First-principles data

Q: What does a hybrid's calculation of manganese's light (HSE06 ΔSCF on r2SCAN+U's structure, scaled to measurement) give for rubidium zirconate (C2/m)?
A: The energy of Mn⁴⁺'s ²E line is 1.99 eV.

Task: estimate the DFT-r2SCAN result for ZrCuSn (Pnma).
Answer: formation energy -0.43 eV per atom

Q: What does DFT-r2SCAN give for Al2 Ni1 Y1 (Cmcm)?
A: The volume is 17.7 Å³ per atom.

Task: estimate the DFT-PBE result for the (001) surface of Ba2CaScSi2 (P-4m2).
Answer: work function 1.92 eV

Q: What does DFT-r2SCAN give for Y2MgGe2 (P4/mbm)?
A: The formation energy is -0.88 eV per atom.

Q: What does PBEsol give for Al2O3: α-Al2O3 with 2 N added and 1 O removed, in charge state −2, structure b13ab7?
A: The energy from the start is -1.83 eV.

Task: estimate the DFT code (rVV10) result for CHA zeolite SiO$_2$ containing 2 –CF$_2$– linkages.
Answer: static permittivity 3.03, binding of H2O 46.4 kJ/mol and density 1.59 g/cm³

Task: estimate the HSE06 with PBE spin-orbit shift and PBE potential alignment result for In4P3As on GaInAs2 at +0% strain, cation first (remark: positive if it keeps its carrier in the second material).
Answer: valence band offset 0.285 eV and conduction band offset 0.255 eV

Task: estimate the DFT-HSE06 result for Ca2 Sb2 Sr1 (Pnma).
Answer: calculated least direct gap 1.27 eV

Q: What does DFT-r2SCAN give for Ba1 Cu1 Si1 (P6$_3$/mmc)?
A: The calculated band gap is 0.00 eV.

Q: What does DFT-r2SCAN give for La5Si3N9 (Cmce)?
A: The volume is 14.4 Å³ per atom.

Task: estimate the HSE06+D3 result for magnesium indium selenide (R3m).
Answer: volume 26.0 Å³ per atom

Task: estimate the r2SCAN result for (Ta, O)-codoped MoS$_2$ (10^18.5 and 10^16.6 cm⁻³, respectively) grown at 600 °C with anion share 1 under a hydrogen partial pressure of 10^−4 bar and post-annealed at 600 °C (remark: hydrogen from H2 or its compound with the anion, whichever gives it the lower chemical potential; in holes, at the solubility limit).
Answer: log10 of the doping limit per cm³ 17.01

Q: What does DFT-r2SCAN give for Li4 Mo1 O5 (P$\bar{1}$)?
A: The volume is 8.8 Å³ per atom.
Measurements on Li4 Mo1 O5 (P-1) find a volume of 8.91 Å³/atom (diffraction).

Q: What does DFT-PBEsol give for ⅓ CN + ⅓ F + ⅓ P on the C face of 3C-SiC(111) at +2% strain?
A: The grafting energy is 0.452 eV per site.

Q: What does DFT-r2SCAN give for the Al2 Ba1 Ge2 (201) surface (Pnma)?
A: The surface energy is 0.78 J/m².

Q: What does PBE give for Pt/Co/Ru(0001), 150 °C?
A: The lowest exchange energy with the second layer is 0.48 eV, the M-CO stretch of atop CO is 443 cm⁻¹, the desorption temperature is 260 K and the CO coverage is 0.034 ML.

Q: What does DFT-r2SCAN give for the Ba2 O5 Te1 (001) surface (Pnma)?
A: The ionization potential is 4.12 eV.

Task: estimate the DFT-r2SCAN result for huntite-type gadolinium aluminum borate (remark: the magnetic order is undecided).
Answer: largest atomic moment 6.88 μB, magnetisation 0.45 T and lead of parallel spins over the best other order 0.0 meV per magnetic atom

Task: estimate the PBE result for Y3Si5 on Si, La first, 2/3 Ga in plane 1, doped to 2.5 × 10²⁰ cm⁻³.
Answer: work of separation 2.27 J/m², Fermi level's depth in the slab's own bands 0.00 eV and log10 of the p-type contact resistivity -8.76 Ω cm²

Task: estimate the PBEsol result for Si: the Si(001) surface with 1 C, 1 O and 2 H added, and 1 Si removed, structure 3388bb.
Answer: energy from the start -0.38 eV

Q: What does r2SCAN+rVV10 give for Co1 K1 O2 (P4/nmm)?
A: The volume is 13.9 Å³ per atom.
Experiment gives Co1 K1 O2 (P4/nmm) a volume of 14.36 Å³/atom (diffraction).

Q: What does DFT-HSE06 give for Cl8 Ir1 Pt1 (C222)?
A: The calculated band gap is 2.36 eV.

Task: estimate the DFT-PBEsol result for Cd displaced from its lattice site in GaSb at −2.2% strain.
Answer: pair's relaxation volume -18.9 Å³